Relaxed structures from a DFT study of B on Al's site in Y3Al5O12 (Ia-3d)

They can include metastable forms and reference structures, such as a clean host or a free molecule. Learned potentials proposed many of the starting structures, and made any amorphous part.

A periodic cell (Al19BO48Y12, charge +1, net moment 1 μB), relaxed in HSE06 with forces of up to 0.14 eV/Å left:
80
Lattice="6.0052 6.0052 -6.0052 6.0052 6.0052 6.0052 6.0052 -6.0052 -6.0052" pbc="T T T"
Al 12.019 0.012 -11.993
O 11.679 0.619 -10.196
Al 10.522 0.002 -9.005
Al 8.998 2.995 -8.989
O 13.232 2.452 -8.601
O 9.368 1.202 -8.392
Al 11.995 3.03 -7.483
O 8.4 3.384 -7.212
O 7.757 -0.375 -6.624
O 6.623 -4.223 -6.375
O 11.423 1.776 -6.382
O 12.565 4.245 -6.309
Al 8.994 -1.499 -6.021
Y 9.001 1.495 -6.036
Al 9.025 4.505 -5.988
Y 15.011 4.52 -5.975
O 6.552 1.777 -5.718
O 10.207 -0.365 -5.424
O 7.811 5.643 -5.399
O 13.752 6.386 -5.39
O 8.383 -2.634 -4.782
O 14.421 2.631 -4.815
O 9.631 3.332 -4.817
Y 6 -3.034 -4.481
Y 12.023 2.948 -4.5
Al 6.032 3 -4.518
O 6.373 -0.604 -4.211
O 12.377 0.598 -4.227
O 11.498 5.378 -4.039
O 9.23 7.432 -3.756
O 8.636 1.216 -3.629
O 15.371 4.812 -3.619
O 4.819 2.419 -3.374
O 7.274 3.622 -3.384
O 13.18 8.382 -3.33
Y 4.507 -0.003 -3.014
Al 7.498 0.023 -3.009
Y 10.509 0.021 -3.008
Al 9.043 2.982 -3.05
Y 7.561 6.008 -3.004
Y 13.501 6.014 -3.006
Al 8.994 -2.885 -2.949
B 10.805 5.571 -2.836
O 4.783 -2.394 -2.629
O 10.805 2.392 -2.641
O 13.222 3.598 -2.643
O 9.605 4.926 -2.54
O 8.634 -1.162 -2.361
O 2.644 1.214 -2.429
O 11.492 6.334 -1.89
O 6.37 0.629 -1.798
O 5.667 5.388 -1.807
Y 6.018 3.023 -1.505
Al 12.014 2.993 -1.493
Y 12.011 9.101 -1.507
O 8.455 2.701 -1.234
O 3.601 3.382 -1.231
O 9.639 8.662 -1.22
O 4.218 -0.359 -0.608
O 10.209 0.377 -0.579
O 7.825 6.343 -0.634
O 11.383 4.166 -0.327
Y 2.987 1.498 -0.099
Al 5.978 0.033 -0.025
Al 8.985 1.514 -0.005
Al 6.006 5.993 -0.018
Al 11.979 5.955 0.01
Al 9.027 7.503 -0.03
Y 9.006 4.505 0.074
O 5.387 1.788 0.362
O 6.606 4.202 0.379
O 11.422 10.242 0.383
O 10.217 6.362 0.614
O 9.575 2.616 1.24
Al 5.977 2.992 1.513
O 8.633 4.783 2.4
O 4.784 3.659 2.642
Al 7.505 6.005 2.993
Al 9.018 9.018 2.979
O 6.369 5.417 4.217

A periodic cell (Al19BO48Y12, charge +1, net moment 1 μB), relaxed in DD-RSH-CAM with forces of up to 0.17 eV/Å left:
80
Lattice="6.0052 6.0052 -6.0052 6.0052 6.0052 6.0052 6.0052 -6.0052 -6.0052" pbc="T T T"
Al 12.019 0.014 -11.987
O 11.685 0.609 -10.19
Al 10.522 0.004 -9.006
Al 9 2.996 -8.99
O 13.229 2.475 -8.616
O 9.37 1.203 -8.402
Al 11.999 3.031 -7.487
O 8.417 3.388 -7.21
O 7.762 -0.36 -6.616
O 6.61 -4.224 -6.368
O 11.442 1.783 -6.382
O 12.555 4.244 -6.314
Al 8.99 -1.491 -6.024
Y 9.006 1.499 -6.036
Al 9.028 4.511 -5.986
Y 15.015 4.517 -5.98
O 6.538 1.786 -5.725
O 10.205 -0.358 -5.441
O 7.816 5.651 -5.409
O 13.755 6.38 -5.405
O 8.384 -2.611 -4.798
O 14.437 2.631 -4.816
O 9.615 3.331 -4.818
Y 6.002 -3.027 -4.481
Al 6.03 3.001 -4.52
Y 12.027 2.951 -4.504
O 6.365 -0.577 -4.213
O 12.376 0.585 -4.224
O 11.504 5.356 -4.017
O 9.206 7.412 -3.729
O 8.638 1.214 -3.613
O 15.368 4.815 -3.608
O 4.82 2.436 -3.374
O 7.27 3.608 -3.38
O 13.174 8.399 -3.32
Al 9.043 2.97 -3.052
Al 8.989 -2.878 -2.963
Y 4.506 0.002 -3.011
Al 7.495 0.027 -3.012
Y 10.509 0.022 -3.011
Al 15.023 3.014 -3.022
Y 7.556 5.98 -2.999
Y 13.502 6.014 -3.003
B 10.808 5.536 -2.825
O 4.786 -2.404 -2.631
O 10.809 2.397 -2.642
O 13.221 3.577 -2.643
O 9.605 4.912 -2.541
O 8.633 -1.161 -2.39
O 2.649 1.211 -2.434
O 11.496 6.295 -1.892
O 6.368 0.619 -1.801
O 5.669 5.399 -1.81
Y 6.014 3.023 -1.508
Al 12.015 2.987 -1.491
Y 12.009 9.123 -1.5
O 8.467 2.697 -1.231
O 3.59 3.382 -1.227
O 9.619 8.668 -1.221
O 4.221 -0.35 -0.589
O 10.207 0.376 -0.562
O 7.827 6.337 -0.625
O 11.403 4.16 -0.321
Y 2.982 1.512 -0.096
Al 5.984 0.032 -0.038
Al 8.986 1.513 -0.002
Al 6.004 5.996 -0.018
Al 11.982 5.954 0.007
Al 9.027 7.501 -0.035
Y 9.005 4.5 0.079
O 5.404 1.786 0.366
O 6.59 4.2 0.375
O 11.439 10.246 0.385
O 10.216 6.356 0.596
O 9.554 2.62 1.238
Al 5.98 2.993 1.513
O 8.636 4.79 2.412
O 4.783 3.642 2.639
Al 7.506 6.009 2.995
O 6.366 5.431 4.214
